| compound | space group | case | method | remark | result | observed |
|---|---|---|---|---|---|---|
| CdZn3Se3Te | P3m1 | +0.75% uniaxial strain along [11-20] | Stillinger-Weber (force field) | - | strain-induced change in total energy 0.384 meV per atom; uniaxial stress (+ tensile, − compressive) 0.656 GPa | - |
| AlInEuGe₂ | P3m1, no. 156 | - | rev-vdW-DF2+U | doubtful | density of states N(E) averaged over approximately E_F ± 0.2 eV 0.167 states/eV per atom | - |
| AlFeLa₂O₆ | I4/m, no. 87 | +3% biaxial strain in the (001) plane | DFT-PBEsol | not the ground state; doubtful: two programs disagree under PBEsol | largest single-site spin moment (m_max) 3.840 μ_B; strain-induced change in total energy 17.66 meV per atom | - |
| ZrV₂N | Cmmm, no. 65 | - | HISS | - | atomic volume 13 Å³/atom | - |
| potassium telluride (K₂Te) | P4/nmm, no. 129 | - | PBEsol+D3 | - | atomic volume 40 Å³/atom | K2Te (Fm-3m): volume = 45.15 Å³/atom (diffraction) |
| PbVO₂ | R3̄m, no. 166 | +2% uniaxial strain along [1-100] | DFT-PBEsol | - | density of states N(E) averaged over approximately E_F ± 0.2 eV 0.868 states/eV per atom; average electron speed at the Fermi level 2.305 10⁵ m/s; degree of spin polarisation around E_F 89.10 %; largest single-site spin moment (m_max) 1.475 μ_B; uniaxial stress (+ tensile, − compressive) 0.041 GPa | - |
| In2Ga3As4Sb | R3m | - | PET-MAD-S 1.6 (machine-learned potential) | - | Hill shear modulus 30.74 GPa; Hill-averaged Young's modulus 78.07 GPa; elastic constant C11 100.8 GPa; elastic constant C12 36.01 GPa; elastic constant C13 30.11 GPa; elastic constant C33 114.8 GPa | - |
| Mo₃VS₂Se₆ | P3m1, no. 156 | - | rVV10 | - | elastic constant C13 13.64 GPa; elastic constant C33 54.37 GPa; elastic constant C44 12.18 GPa; largest single-site spin moment (m_max) 0.907 μ_B; ν_H 0.254 | - |
| MgAu2Al | P63/mmc | - | DFT-r2SCAN | - | basal-plane resistivity due to electron-phonon scattering at room temperature 4.848 uOhm cm; phonon-limited resistivity along the c axis at room temperature 9.624 uOhm cm; λ 0.220; electronic mean free path at room temperature 24.73 nm | - |
| SiSeS | P2/m, no. 10 | - | HSE06+D3 | - | calculated band gap E_g 1.3 eV | - |
| ScIn₃O₆ | R3̄, no. 148 | - | DFT (LDA) | - | average electron effective mass 0.26 m_0 | - |
| calcium indium sulfide (CaIn₂S₄) | Cccm, no. 66 | - | r²SCAN+D3(BJ)-ATM | - | directionally averaged hole effective mass (harmonic mean) 0.733 m_0 | - |
| Zn₂STe | P3m1, no. 156 | -1.5% uniaxial strain along [0001] | PET-OMat-S (machine-learned potential) | - | atomic volume 25 Å³/atom | - |
| RhTi₂ | I4/mmm, no. 139 | +1% biaxial strain in the (100) plane, other dimensions held | DFT-r2SCAN | - | calculated band gap E_g 0.0 eV | unstrained RhTi2 (phase not stated): band gap = 0 eV (a metal, no gap) |
| VTi₄HfN₆ | P4/mmm, no. 123 | - | PET-OMAD-S (machine-learned potential) | - | incompressibility 264 GPa | - |
| NiYB₂ | Amm2, no. 38 | - | DFT-PBEsol | - | density of states N(E) averaged over approximately E_F ± 0.4 eV 0.563 states/eV per atom; Hill shear modulus 62.11 GPa; Hill-averaged Young's modulus 162.0 GPa; max. Γ phonon freq. (computed cell) 1018 cm-1; ν_H 0.304; longitudinal acoustic velocity (polycrystalline average) 6.461 km s⁻¹ | - |
| Al₂GaInP₄ | P4̄2m, no. 111 | +0.8% uniaxial strain along [001] | DFT-HSE06 | - | calculated minimum direct energy gap 2.307 eV; strain-induced change in total energy 1.077 meV per atom; uniaxial stress (+ tensile, − compressive) 0.702 GPa | - |
| CuTaGe | P6₃/mmc, no. 194 | on the lattice of ZrCuGe | HISS | - | calculated band gap E_g 0.0 eV | - |
| GaInSSe | R3m, no. 160 | - | HSEsol | - | calculated minimum direct energy gap 1.401 eV | - |
| MgLiSeCl | R3m, no. 160 | - | PET-OMAD-S (machine-learned potential) | without LO-TO splitting | highest phonon wavenumber at q = 0 (without LO–TO splitting) 343 cm-1 | - |
| AlGaInP₃ | C222₁, no. 20 | - | GFN1-xTB (tight binding) | without LO-TO splitting | highest phonon wavenumber at q = 0 (without LO–TO splitting) 380 cm-1 | - |
| PtHf₃Se₈ | P3̄m1, no. 164 | -1.6% biaxial strain in the (0001) plane | HSEsol+SOC | - | calculated minimum direct energy gap 1.646 eV | - |
| MgNiO2 | Pmmm | -4.5% uniaxial strain along [001] | DFT-r2SCAN | - | atomic volume 9 Å³/atom | - |
| antiperovskite AlSc₃C | Pm3̄m, no. 221 | - | WC | - | density of states N(E) averaged over approximately E_F ± 0.2 eV 0.228 states/eV per atom | - |